Calculated properties

As2 Ba1 Bi1 Pd4 (space group P4/mmm)
functional: r2SCAN meta-GGA
Ba 5p orbital occupancy per atom: 6.0
mean energy of the filled barium 5p states measured from the Fermi level: -13.95 eV
Pd 4d orbital occupancy per atom: 9.3
mean energy of the filled palladium 4d states measured from the Fermi level: -3.19 eV
Bi 6s orbital occupancy per atom: 1.8
mean energy of the filled bismuth 6s states measured from the Fermi level: -11.25 eV

As1 La1 O1 Zn1 (space group R3̄m)
functional: r2SCAN meta-GGA
V/N: 19.5 Å³/atom

F5 Fe1 K1 O1 Rb2 (space group I4mm)
functional: r2SCAN+U
net magnetization: 0.40 μB/atom

TiV4W2 (space group P1)
functional: r2SCAN meta-GGA
average Bader volume of Ti: 11.0 Å^3
average Bader volume of V: 12.1 Å^3
average Bader volume of W: 21.0 Å^3

Ge3 La1 Mn1 (space group I4mm)
functional: r2SCAN meta-GGA
ΔH_f: -0.44 eV atom⁻¹

Cu1 S1 Te1 Y1 (space group R3̄m)
functional: r2SCAN with spin–orbit coupling
valence-band spin splitting: 0.00 meV
VB spin-splitting coefficient α: 0.00 eV Å
conduction-band spin splitting: 0.00 meV
spin-splitting strength α in the conduction band: 0.00 eV Å

Pu1 Rb3 S6 Tm2 (space group C2/m)
functional: r2SCAN+rVV10 shifted to the HSE06 gap
RI at 589 nm (close to the ab-plane normal): 2.04
principal refractive index at 589 nm (4° from a): 2.18
refractive index n along [010] at λ = 589 nm: 2.18

Ir1 Pt1 Zr4 (space group P4/mcc)
functional: r2SCAN meta-GGA
remark: metallic, and in good metals electrons carry most of the heat
B/G ratio: 4.50
longitudinal wave velocity: 4.24 km/s
transverse sound velocity: 1.75 km/s
mean sound velocity v_m: 1.98 km/s
characteristic Debye temperature Θ: 217 K
lower limit of lattice thermal conductivity: 0.58 W m⁻¹ K⁻¹

Ba3 La2 Mo1 O9 (space group P3̄m1)
functional: r2SCAN meta-GGA
hull distance: 94 meV/atom
atomisation energy per atom: 6.03 eV atom⁻¹
mass per unit volume: 5.96 g/cc

Al4 Au1 Y1 (space group Cmcm)
functional: r2SCAN meta-GGA
ΔH_f: -0.48 eV atom⁻¹

B1 H1 K1 O9 P2 V1 (space group P1̄)
functional: HSE06 hybrid DFT
calculated energy band gap: 3.23 eV

Al3 Au1 Sr1 (space group I4mm)
functional: r2SCAN meta-GGA
Fermi-level DOS projected onto Sr 4d orbitals (per eV per Sr atom): 0.40
Fermi-level DOS projected onto Au 5d orbitals (per eV per Au atom): 0.073
Fermi-level DOS projected onto Al 3p orbitals (per eV per Al atom): 0.32

K3 Pu1 Se6 Y2 (space group C2/m)
functional: r2SCAN+rVV10
ΔH_f: -1.98 eV atom⁻¹

K3InPa2Te6 (space group C2/m)
functional: r2SCAN+rVV10
calculated E_g^dir: 0.64 eV
calculated electronic band gap E_g with SOC included: 0.52 eV

Br6 Cu2 Rh1 (space group C2/m)
functional: r2SCAN+rVV10
V/N: 23.8 Å³/atom

N9 O1 Si5 Y3 (space group Pbcm)
functional: HSE06 hybrid DFT
calculated E_g^dir: 4.32 eV
calculated electronic band gap E_g with SOC included: 3.82 eV
experiment: band gap 4.0 eV (powder)